DFT results

AgInSTe (R3m) by MACE-MPA-0 (machine-learned potential) -> shear modulus (Hill average) 7.67 GPa, Young's modulus (Hill average) 21.71 GPa, elastic constant C11 54.65 GPa, elastic constant C12 40.67 GPa, elastic constant C13 33.70 GPa, elastic constant C33 58.79 GPa
Ca2Cu2BiSb (P-4m2), 1 + 1 superlattice by PET-OMAD-S (machine-learned potential) -> shear modulus (Hill average) 37.52 GPa, Young's modulus (Hill average) 92.19 GPa, Poisson's ratio (Hill average) 0.229, longitudinal speed of sound in a polycrystal 4.054 km/s, transverse speed of sound in a polycrystal 2.405 km/s, elastic Debye temperature 279.0 K
LaCoCuSi2 (P4/nmm, No. 129) by PET-OMat-S (machine-learned potential) -> shear modulus (Hill average) 49.59 GPa, Young's modulus (Hill average) 129.6 GPa, elastic constant C11 177.1 GPa, elastic constant C12 63.67 GPa, elastic constant C13 87.63 GPa, elastic constant C33 173.0 GPa
Cu5Au5Sn2 (P21), 2 + 2 superlattice by SevenNet-0 (machine-learned potential) -> shear modulus (Hill average) 9.58 GPa, Young's modulus (Hill average) 27.94 GPa, Poisson's ratio (Hill average) 0.458, longitudinal speed of sound in a polycrystal 3.092 km/s, transverse speed of sound in a polycrystal 0.860 km/s, elastic Debye temperature 114.8 K
CsRbMgCdSb2 (Pmm2, No. 25), superlattice with 1/1 periodicity by PBEsol -> shear modulus (Hill average) 11.94 GPa, Young's modulus (Hill average) 29.86 GPa, highest zone-centre vibration of the computed cell 229.1 cm⁻¹, Poisson's ratio (Hill average) 0.251, longitudinal speed of sound in a polycrystal 2.726 km/s, transverse speed of sound in a polycrystal 1.573 km/s
Sc3InSe6 (R3) by PET-OMat-S (machine-learned potential) -> shear modulus (Hill average) 24.72 GPa, Young's modulus (Hill average) 65.46 GPa, elastic constant C11 95.42 GPa, elastic constant C12 44.76 GPa, elastic constant C13 45.94 GPa, elastic constant C33 93.68 GPa
BeCu2SiS4 (Amm2) by PET-MAD-S 1.6 (machine-learned potential) -> shear modulus (Hill average) 40.13 GPa, Young's modulus (Hill average) 104.0 GPa, highest zone-centre vibration of the computed cell 610.8 cm⁻¹, Poisson's ratio (Hill average) 0.295, longitudinal speed of sound in a polycrystal 6.158 km/s, transverse speed of sound in a polycrystal 3.319 km/s
CoAgCu4 (Amm2, No. 38), superlattice with 1/1 periodicity by EAM (force field) -> shear modulus (Hill average) 26.52 GPa, Young's modulus (Hill average) 74.16 GPa, highest zone-centre vibration of the computed cell 246.0 cm⁻¹, Poisson's ratio (Hill average) 0.399, longitudinal speed of sound in a polycrystal 4.166 km/s, transverse speed of sound in a polycrystal 1.711 km/s
V5Pt (Cmmm, No. 65) by PET-OMat-S (machine-learned potential) -> shear modulus (Hill average) 75.81 GPa, Young's modulus (Hill average) 201.9 GPa, highest zone-centre vibration of the computed cell 304.3 cm⁻¹, Poisson's ratio (Hill average) 0.332, longitudinal speed of sound in a polycrystal 5.751 km/s, transverse speed of sound in a polycrystal 2.885 km/s
SnGeSeTe (R3m) by MACE-MPA-0 (machine-learned potential) -> shear modulus (Hill average) 13.57 GPa, Young's modulus (Hill average) 35.12 GPa, elastic constant C11 64.09 GPa, elastic constant C12 20.16 GPa, elastic constant C13 22.01 GPa, elastic constant C33 26.05 GPa
Au2In2Bi (P-3m1, No. 164) by PET-MAD-S 1.6 (machine-learned potential) -> shear modulus (Hill average) 10.89 GPa, Young's modulus (Hill average) 31.01 GPa, elastic constant C11 82.13 GPa, elastic constant C12 60.65 GPa, elastic constant C13 61.76 GPa, elastic constant C33 80.86 GPa
Al6N3P2As (Pm) by SevenNet-0 (machine-learned potential) -> shear modulus (Hill average) 37.89 GPa, Young's modulus (Hill average) 101.0 GPa, Poisson's ratio (Hill average) 0.332, Vickers hardness (empirical estimate) 5.722 GPa, longitudinal speed of sound in a polycrystal 6.957 km/s, transverse speed of sound in a polycrystal 3.489 km/s
Y2ZnMg (P4/mmm) by PET-OMAD-S (machine-learned potential) -> shear modulus (Hill average) 26.39 GPa, Young's modulus (Hill average) 67.14 GPa, elastic constant C11 70.93 GPa, elastic constant C12 39.89 GPa, elastic constant C13 40.66 GPa, elastic constant C33 59.12 GPa
FePdNi4 (P-3m1, No. 164), superlattice with 1/1 periodicity by MACE-MPA-0 (machine-learned potential) -> shear modulus (Hill average) 78.74 GPa, Young's modulus (Hill average) 207.9 GPa, elastic constant C11 316.7 GPa, elastic constant C12 141.7 GPa, elastic constant C13 114.6 GPa, elastic constant C33 358.8 GPa
Cd2ZnHgS4 (Pm, No. 6), superlattice with 1/1 periodicity by PET-OMat-S (machine-learned potential) -> shear modulus (Hill average) 20.28 GPa, Young's modulus (Hill average) 54.16 GPa, Poisson's ratio (Hill average) 0.335, longitudinal speed of sound in a polycrystal 3.970 km/s, transverse speed of sound in a polycrystal 1.977 km/s, elastic Debye temperature 226.6 K
SiGeS4 (P-3m1, No. 164), superlattice with 1/1 periodicity by PET-OMAD-S+D3(BJ) (machine-learned potential) -> shear modulus (Hill average) 33.55 GPa, Young's modulus (Hill average) 83.61 GPa, elastic constant C11 183.9 GPa, elastic constant C12 52.32 GPa, elastic constant C13 15.61 GPa, elastic constant C33 55.30 GPa
Pt2AuZn (P4/mmm, No. 123) by PET-MAD-S 1.6 (machine-learned potential) -> shear modulus (Hill average) 62.97 GPa, Young's modulus (Hill average) 168.9 GPa, elastic constant C11 233.6 GPa, elastic constant C12 130.6 GPa, elastic constant C13 157.4 GPa, elastic constant C33 249.1 GPa
Ti2Co2SiGe (Pmc21, No. 26), superlattice with 4/4 periodicity by PET-OMat-S (machine-learned potential) -> shear modulus (Hill average) 82.54 GPa, Young's modulus (Hill average) 212.4 GPa, Poisson's ratio (Hill average) 0.286, longitudinal speed of sound in a polycrystal 6.530 km/s, transverse speed of sound in a polycrystal 3.572 km/s, elastic Debye temperature 498.7 K
SrRhO (P42/mmc, No. 131) by SevenNet-l3i5 (machine-learned potential) (remark: doubtful: it relaxed to a cell whose proportions differ from the given one's by over 8%) -> shear modulus (Hill average) 28.32 GPa, Young's modulus (Hill average) 75.56 GPa, elastic constant C11 186.4 GPa, elastic constant C12 77.30 GPa, elastic constant C13 36.93 GPa, elastic constant C33 82.25 GPa
Hf2Zr2C2SeS (P-6m2, No. 187), superlattice with 1/1 periodicity by PET-OMAD-S (machine-learned potential) -> shear modulus (Hill average) 109.4 GPa, Young's modulus (Hill average) 267.6 GPa, elastic constant C11 276.7 GPa, elastic constant C12 88.03 GPa, elastic constant C13 102.5 GPa, elastic constant C33 311.2 GPa
Li2Lu2Pd2SiGe (R3m, No. 160), superlattice with 1/1 periodicity by SevenNet-0 (machine-learned potential) -> shear modulus (Hill average) 10.63 GPa, Young's modulus (Hill average) 30.66 GPa, Poisson's ratio (Hill average) 0.442, longitudinal speed of sound in a polycrystal 3.449 km/s, transverse speed of sound in a polycrystal 1.115 km/s, elastic Debye temperature 148.6 K
Ca2Sn4Se3S3 (P2/c, No. 13), superlattice with 2/2 periodicity by PBEsol -> shear modulus (Hill average) 30.94 GPa, Young's modulus (Hill average) 78.68 GPa, Poisson's ratio (Hill average) 0.271, longitudinal speed of sound in a polycrystal 4.482 km/s, transverse speed of sound in a polycrystal 2.511 km/s, elastic Debye temperature 284.4 K
BaSrCu2Ge4 (C2/m, No. 12), superlattice with 2/2 periodicity by PET-MAD-S 1.6 (machine-learned potential) -> shear modulus (Hill average) 40.54 GPa, Young's modulus (Hill average) 100.9 GPa, Poisson's ratio (Hill average) 0.245, longitudinal speed of sound in a polycrystal 4.404 km/s, transverse speed of sound in a polycrystal 2.560 km/s, elastic Debye temperature 303.8 K
ZrTiGe (P4/nmm, No. 129) by PET-OMAD-S (machine-learned potential) -> shear modulus (Hill average) 50.53 GPa, Young's modulus (Hill average) 132.6 GPa, elastic constant C11 145.8 GPa, elastic constant C12 118.8 GPa, elastic constant C13 73.74 GPa, elastic constant C33 238.6 GPa
RuIrNi4Al2C (P4mm), 1 + 1 superlattice by PET-OMat-S (machine-learned potential) -> shear modulus (Hill average) 82.58 GPa, Young's modulus (Hill average) 217.4 GPa, highest zone-centre vibration of the computed cell 722.5 cm⁻¹, Poisson's ratio (Hill average) 0.316, longitudinal speed of sound in a polycrystal 5.761 km/s, transverse speed of sound in a polycrystal 2.987 km/s
V6GaIr (F4132, No. 210), superlattice with 2/2 periodicity by MACE-MPA-0 (machine-learned potential) -> shear modulus (Hill average) 82.73 GPa, Young's modulus (Hill average) 209.0 GPa, Poisson's ratio (Hill average) 0.263, longitudinal speed of sound in a polycrystal 5.424 km/s, transverse speed of sound in a polycrystal 3.075 km/s, elastic Debye temperature 427.9 K
NbMoNi6 (P-3m1, No. 164), superlattice with 2/2 periodicity by SevenNet-l3i5 (machine-learned potential) -> shear modulus (Hill average) 45.32 GPa, Young's modulus (Hill average) 126.8 GPa, Poisson's ratio (Hill average) 0.399, longitudinal speed of sound in a polycrystal 5.398 km/s, transverse speed of sound in a polycrystal 2.210 km/s, elastic Debye temperature 324.4 K
ceria (CeO2) (Fm-3m) by PET-OMat-S (machine-learned potential) -> shear modulus (Hill average) 70.93 GPa, Young's modulus (Hill average) 187.3 GPa, elastic constant C11 334.8 GPa, elastic constant C12 93.36 GPa, elastic constant C44 48.95 GPa, Poisson's ratio (Hill average) 0.320; vs experimental value: shear modulus = 82.7 GPa (cubic fluorite, ceramic, ultrasonic shear sound speed and XRD density), Young's modulus = 249 GPa (fluorite, polycrystal, 298 K), C11 = 403 GPa (fluorite, single crystal, 298 K), C12 = 105 GPa (Brillouin scattering), C44 = 60 GPa (fluorite, single crystal, 298 K), Poisson's ratio = 0.311 (cubic)
HfZrTiN (Cm, No. 8), superlattice with 1/1 periodicity by SevenNet-0 (machine-learned potential) -> shear modulus (Hill average) 35.13 GPa, Young's modulus (Hill average) 96.09 GPa, highest zone-centre vibration of the computed cell 520.9 cm⁻¹, Poisson's ratio (Hill average) 0.367, longitudinal speed of sound in a polycrystal 4.520 km/s, transverse speed of sound in a polycrystal 2.069 km/s
TiMnCo4Sn2 (P4/mmm), 1 + 1 superlattice by PET-OMat-S (machine-learned potential) -> shear modulus (Hill average) 76.16 GPa, Young's modulus (Hill average) 196.5 GPa, Poisson's ratio (Hill average) 0.290, longitudinal speed of sound in a polycrystal 5.455 km/s, transverse speed of sound in a polycrystal 2.966 km/s, elastic Debye temperature 410.6 K
TiNbAl2 (P4/mmm, No. 123), superlattice with 3/3 periodicity by BEEF-vdW (remark: doubtful) -> shear modulus (Hill average) 72.07 GPa, Young's modulus (Hill average) 182.8 GPa, Poisson's ratio (Hill average) 0.268, longitudinal speed of sound in a polycrystal 6.814 km/s, transverse speed of sound in a polycrystal 3.836 km/s, elastic Debye temperature 499.0 K
GdScCu4 (Pmma), 1 + 1 superlattice by PET-OMat-S (machine-learned potential) -> shear modulus (Hill average) 21.29 GPa, Young's modulus (Hill average) 59.02 GPa, Poisson's ratio (Hill average) 0.386, longitudinal speed of sound in a polycrystal 3.918 km/s, transverse speed of sound in a polycrystal 1.690 km/s, elastic Debye temperature 221.3 K